Computed values

We ran CHGNet 0.3.0 (machine-learned potential) on GaAlP₂ in P3m1, #156 and found that its volume is 20.9 Å³ per atom.
When lithium indium oxide in R3̄m, #166 is calculated with MACE-MPA-0 (machine-learned potential), the volume is 11.3 Å³ per atom.
We ran EAM (force field) on FePt₄Co₃ in P4̄m2, #115 and found that its volume is 12.9 Å³ per atom.
We ran PBEsol on SiGe in Cmc21 and found that its volume is 21.2 Å³ per atom.
We ran PBE on RhCo₂NiAl₄ in P4/mmm, #123 and found that its volume is 12.3 Å³ per atom.
We ran rigid-ion Morse (force field) on SnGeO₄ in I4̄m2, #119 and found that its volume is 11.7 Å³ per atom.
We ran SevenNet-l3i5 (machine-learned potential) on AgHgLi6 in P4/mmm and found that its volume is 17.4 Å³ per atom.
When MgCd2Co3O6 in Cm is calculated with PET-OMat-S (machine-learned potential), the volume is 13.7 Å³ per atom.
We ran SevenNet-l3i5+D3(BJ) (machine-learned potential) on BiAsSe₂Te in R3m, #160 and found that its volume is 26.3 Å³ per atom.
When dinickel boride in I4/mcm, #140 is calculated with SevenNet-0 (machine-learned potential), the volume is 8.8 Å³ per atom. In the lab, it shows a volume of 8.82 Å³/atom (diffraction).
When YSc2N3 in C2/m is calculated with LDA, the volume is 12.0 Å³ per atom.
We ran MACE-MPA-0 (machine-learned potential) on A-gadolinium oxide and found that its volume is 14.4 Å³ per atom. In the lab, Gd2O3 (Ia-3) shows a volume of 15.70 Å³/atom (diffraction).
When B1 tantalum carbide is calculated with PET-MAD-S 1.6 (machine-learned potential), the volume is 11.1 Å³ per atom. Experimentally, TaC (Fm-3m) has a volume of 11.04 Å³/atom (diffraction).
When Ba₄Sn₂TiRuO₁₂ in I4/mmm, #139 is calculated with PBEsol, the volume is 13.4 Å³ per atom.
We ran PBE on MgZn₂Si₃N₆ in P31m, #157 and found that its volume is 10.8 Å³ per atom.
When Ga₂AlP₃ in P3m1, #156 is calculated with PET-OMat-S (machine-learned potential), the volume is 20.9 Å³ per atom.
When AuCu3-type YIn₃ is calculated with r2SCAN, the volume is 24.6 Å³ per atom. When it is measured, the volume is 24.33 Å³/atom (diffraction).
When CdHgAsI in R3m, #160 is calculated with PBE, the volume is 35.3 Å³ per atom.
We ran r2SCAN on Mg₄ZnS₃Se₂ in Cm, #8 and found that its volume is 23.3 Å³ per atom.
When GeSiN2 in I-42d is calculated with PBE, the volume is 12.3 Å³ per atom.
We ran PET-OMat-S (machine-learned potential) on Hf₂TaNb₂CN₄ in Cm, #8 and found that its volume is 11.4 Å³ per atom.
When zirconium dodecaboride in Fm3̄m, #225 is calculated with PBEsol, the volume is 7.7 Å³ per atom. Measurements on ZrB12 (Fm-3m) find a volume of 7.82 Å³/atom (293 K, diffraction).
We ran MACE-MPA-0 (machine-learned potential) on In₂SnPb in I4̄2d, #122 and found that its volume is 29.5 Å³ per atom.
When zinc-blende aluminum nitride is calculated with PBE, the volume is 10.6 Å³ per atom. When AlN (P63mc) is measured, the volume is 10.43 Å³/atom (diffraction).
When hexagonal germanium dioxide is calculated with PW91, the volume is 14.0 Å³ per atom. Experimentally, it has a volume of 13.53 Å³/atom (diffraction).
We ran PBE on Hf₅NbC₆ in C2/m, #12 and found that its volume is 12.3 Å³ per atom.
When Hf₂GeSi₃N₈ in Pm, #6 is calculated with PET-OMat-S (machine-learned potential), the volume is 12.9 Å³ per atom.
We ran MACE-MPA-0 (machine-learned potential) on SrCd in Pm-3m and found that its volume is 33.9 Å³ per atom. As measured, it has a volume of 32.07 Å³/atom (diffraction).
We ran PBEsol on lanthanum niobate in P2/c, #13 and found that its volume is 13.5 Å³ per atom. When LaNbO4 (C2/c) is measured, the volume is 13.85 Å³/atom (diffraction).
When CaPbTi₂O₆ in Pmm2, #25 is calculated with PBEsol, the volume is 12.6 Å³ per atom.
When Zn4S3Se in Pmm2 is calculated with r2SCAN, the volume is 20.3 Å³ per atom.
When HZO in P2₁, #4 is calculated with SevenNet-l3i5 (machine-learned potential), the volume is 12.0 Å³ per atom.